Computed values

When AuPdMn2 in Fm-3m, #225 is calculated with rVV10 (remark: not the ground state), the V/N is 16.2 A^3/atom.
When GeSe2 in I-42d (+4.5% uniaxial strain along [001]) is calculated with PET-OMat-S (machine-learned potential), the V/N is 29.8 A^3/atom.
When wurtzite ZnS in P63mc (-1.2% biaxial strain in the (11-20) plane) is calculated with revPBE, the V/N is 20.4 A^3/atom. When unstrained ZnS (P63mc) is measured, the volume is 19.81 Å³/atom (diffraction).
We ran PET-OMat-S (machine-learned potential) on Al2GaSb3 in P-3m1, #164 and found that its V/N is 23.9 A^3/atom.
When NbTaO5 in Cm, #8 is calculated with GGA-PBE (remark: doubtful: it relaxed to a cell whose proportions differ from the given one's by over 8%), the V/N is 18.3 A^3/atom.
When Al6TaNb in Cmmm, #65 is calculated with MACE-MPA-0 (machine-learned potential), the V/N is 15.3 A^3/atom.
We ran rev-vdW-DF2 on SiWO5 in Pm, #6 ((001)-plane biaxial strain: +1%) and found that its V/N is 13.3 A^3/atom.
When AgMo5 in P2/m, #10 (ε_[001] = +1%, uniaxial) is calculated with MACE-MPA-0 (machine-learned potential), the V/N is 16.1 A^3/atom.
We ran GGA-PBEsol on Ga3PSb2 in P3m1, #156 and found that its V/N is 25.7 A^3/atom.
We ran GGA-PBEsol on Pd2Ge in P63/mmc, #194 and found that its V/N is 14.6 A^3/atom.
We ran GGA-PBE on Cd4Fe2Ho3Tm2 in Pbam, #55 and found that its V/N is 23.0 A^3/atom.
When GaInSe3 in P63/mmc, #194 is calculated with GGA-PBE, the V/N is 25.9 A^3/atom.
When BiNa3O4 in Cmmm, #65 is calculated with PET-OMat-S (machine-learned potential), the V/N is 13.6 A^3/atom. Measurements on BiNa3O4 (P2/c) find a volume of 13.08 Å³/atom (diffraction).
We ran Stillinger-Weber (force field) on Cd3ZnSe4 in Pm (at 8 GPa) and found that its V/N is 23.4 A^3/atom.
We ran MACE-MPA-0 (machine-learned potential) on Ta2GaAl in Cmmm and found that its V/N is 16.6 A^3/atom.
We ran GGA-PBEsol on Bi2Pd4ZrCa in R-3m, #166 (at 8 GPa) and found that its V/N is 18.3 A^3/atom.
We ran PBE+D3(BJ)+SOC on AgAu7 in Pmmm, #47 (ε_[001] = +0.75%, uniaxial) and found that its V/N is 17.1 A^3/atom.
We ran LDA on ZnSn2O3 in Cmme, #67 and found that its V/N is 16.8 A^3/atom.
We ran PET-OMat-S (machine-learned potential) on Se in C2/m, #12 (at 6 GPa) (remark: doubtful: it relaxed to a cell whose proportions differ from the given one's by over 8%) and found that its V/N is 21.3 A^3/atom. In experiments on Se (P21/c) at ambient pressure, the volume is 29.25 Å³/atom (150 K, diffraction).
When GeZrN2 in R-3m, #166 is calculated with SevenNet-l3i5 (machine-learned potential), the V/N is 13.5 A^3/atom.
When Al2GaInAs3Sb in P21, #4 (at 3 GPa) is calculated with PW91, the V/N is 25.5 A^3/atom.
When B3 AlSb is calculated with RPBE, the V/N is 30.9 A^3/atom. In the lab, it shows a volume of 28.86 Å³/atom (diffraction).
We ran GGA-PBEsol on TaCoW2 in F-43m (+3% biaxial strain in the (001) plane) (remark: not the ground state) and found that its V/N is 15.4 A^3/atom.
We ran revPBE on W3Ta in Pm-3n, #223 and found that its V/N is 17.1 A^3/atom.
When SnPbCs4Se6 in Cm, #8 ((001)-plane biaxial strain: +1%) is calculated with GGA-PBE, the V/N is 44.1 A^3/atom.
We ran rigid-ion Morse (force field) on ZrSi3O8 in R3m, #160 (at 1.5 GPa) and found that its V/N is 20.2 A^3/atom.
We ran PET-OMat-S (machine-learned potential) on Mo2GdKO6 in P4/mmm, #123 and found that its V/N is 13.1 A^3/atom.
When rocksalt SrSe in Fm-3m, #225 is calculated with GGA-PBE, the V/N is 31.2 A^3/atom. Measurements on SrSe (Fm-3m) find a volume of 30.23 Å³/atom (diffraction).
When GaMnNi2 in I4/mmm, #139 is calculated with MACE-MPA-0 (machine-learned potential), the V/N is 12.2 A^3/atom.
We ran PET-OMat-S (machine-learned potential) on V3TiO8 in P2/m, #10 and found that its V/N is 10.4 A^3/atom.
When CrAgNaF6 in P321, #150 is calculated with PBE+U, the V/N is 14.3 A^3/atom.
When WMo3N4 in P-3m1 (-1% biaxial strain in the (0001) plane) is calculated with PET-OMAD-S (machine-learned potential), the V/N is 9.7 A^3/atom.